TaRuN (P4/nmm)
functional: HSE
calculated energy band gap: 0.00 eV

Pd4NiAuSn2 (Pmmm), in the Pd4NiCuSn2 lattice
functional: r²SCAN
calculated energy band gap: 0.00 eV

NdSF (P4/nmm)
functional: HSE06+SOC
calculated energy band gap: 1.95 eV
experiment: optical gap = 2.6 eV (tetragonal, PbFCl type, diffuse reflectance)

SnTeS4 (P2/m), applied [100]–[010] shear of +4.5%
functional: GW (G0W0 from r2SCAN)
calculated energy band gap: 1.37 eV

ScNbF8 (Amm2)
functional: GW (G0W0 from HSE06)
calculated energy band gap: 8.53 eV

Sc3Ag3Te2Se4 (C2/m), applied [001]–[010] shear of +2.25%
functional: HSEsol
calculated energy band gap: 1.19 eV

In2BiSb (P-4m2)
functional: r²SCAN
calculated energy band gap: 0.00 eV

Fe3Cu (Cmcm)
functional: HSE
calculated energy band gap: 0.00 eV

C28H18N2O2 (P21/c)
functional: MN15
calculated energy band gap: 2.64 eV
experiment: C28H18N2O2 (P21/c): optical gap = 1.7 eV (film, UV-vis absorption edge)

SnSe2 (R3m), pressure: 0.5 GPa
functional: HSE06+D3(BJ)
calculated energy band gap: 0.00 eV
experiment: SnSe2 (phase not stated) at ambient pressure: band gap = 1.0 eV (indirect, bulk)

Sr3V2O8 (R-3m), -1.5% equibiaxial strain in (0001)
functional: HSE
calculated energy band gap: 5.38 eV
experiment: unstrained Sr3V2O8 (R-3m): band gap = 3.45 eV (powder, 295 K, UV-visible diffuse reflectance)

Zr4GaB (P4/mcc), on the lattice of Ta4GaB
functional: r²SCAN
calculated energy band gap: 0.00 eV

Zr2NbGe2 (P4/mbm)
functional: GGA-PBEsol
calculated energy band gap: 0.00 eV

MgGeAl2In2Te8 (Cm)
functional: HSE
calculated energy band gap: 0.00 eV

Sr3VN3 (Cmcm), in the Sr3NbN3 lattice
functional: DD-PBE0
calculated energy band gap: 1.57 eV

Pb3HgS2Se2 (R3m)
functional: HSE
calculated energy band gap: 0.90 eV